First-principles data

Measurements on MgAl2S4 (Pnma) find a band gap of 4.33 eV (single crystal, 13 K, optical absorption). When spinel MgAl2S4 is calculated with PBE0@PBE, the calculated energy gap is 4.2 eV. In the lab, Fe1 Sb2 (Pnnm) shows a band gap of 0.03 eV (marcasite, single crystal, electrical resistivity). When Fe1 Sb2 (space group Pnnm) is calculated with PBEsol, the calculated energy gap is 0.0 eV.